Calculated properties

beta-Ga2O3 [C2/m, #12], biaxially strained by -4.5% in the (001) plane, cell otherwise fixed by PET-OMAD-S (machine-learned potential) -> energy relative to the unstrained cell 52.87 meV/atom, mean in-plane stress, positive in tension -18.86 GPa
CaMg2Bi2 [P-3m1] by PET-OMAD-S (machine-learned potential) -> volume 29 Å³ per atom [experimental value: volume 29.57 Å³/atom (173 K, diffraction)]
Sr4ZnAu intermetallic [P4/mmm, #123] by PBEsol -> volume 37 Å³ per atom
SeO2 [P4_2/mbc, #135], biaxially strained by -3% in the (001) plane, cell otherwise fixed by r²SCAN+D3(BJ) (remark: without LO-TO splitting) -> top optical phonon 945 cm⁻¹
strontium palladium aluminum germanide Sr3PdAl3Ge2 [P-62m, #189], lattice fixed to that of Ca3PdAl3Ge2 by HSE06 (remark: doubtful) -> density of states within about 0.2 eV of the Fermi level 0.335 states/eV per atom
DyAu3Ga2 intermetallic [P6/mmm, #191] by LDA+U (remark: doubtful: the cells may be in different spin or electronic states, so their differences needn't come from the stated change) -> density of states within about 0.2 eV of the Fermi level 0.864 states/eV per atom, spin polarisation near the Fermi level -43.55 %, largest spin moment on one atom 5.022 μB
Ca3V2O8 [C2/m] by r²SCAN+D3(BJ) -> energy of formation -3.1 eV per atom [experimental value: Ca3V2O8 (R3c): formation enthalpy -3780 kJ/mol (298 K, thermochemical tables)]
Pt6MgAl [Fm-3m] by PET-OMat-S (machine-learned potential) -> transverse speed of sound in a polycrystal 2.023 km/s, elastic Debye temperature 272.5 K